Calculated properties

Crystal	Space group	System	Theory	Volume [A^3/atom]	measured
InAlN2	#166	-	PET-OMAD-S (machine-learned potential)	10.4	-
MgZnO2	#59	-	rigid-ion Morse (force field)	9.3	-
In2AsSb	#160	uniaxial strain ∥ [1-100]: +2%	PBE	33.6	-
V2TaMoO8	Cmmm	-	PBE	11.0	-
MgZnAl4Te8	#216	-	PBE	28.8	-
Ba2CoSe2O6Cl2	Pnnm	-1% uniaxial strain along [010]	MACE-MPA-0 (machine-learned potential)	18.6	unstrained Ba2CoSe2O6Cl2 (Pnnm): volume 17.72 Å³/atom (293 K, diffraction)
FeSi-type RuSi	#198	P = 4.5 GPa	PBE	13.0	-
rock-salt KF	-	-	MS2	19.1	volume 19.11 Å³/atom (diffraction)